## hexagonal HfBeB in P-6m2
DFT (r2SCAN) results
E_f: -0.7 eV atom⁻¹

## CrB-type SrSi in Cmcm
rev-vdW-DF2 results
E_f: -0.5 eV atom⁻¹
measured: formation enthalpy = -103.4 kJ/mol (powder, 298 K, Knudsen effusion mass spectrometry and weight loss)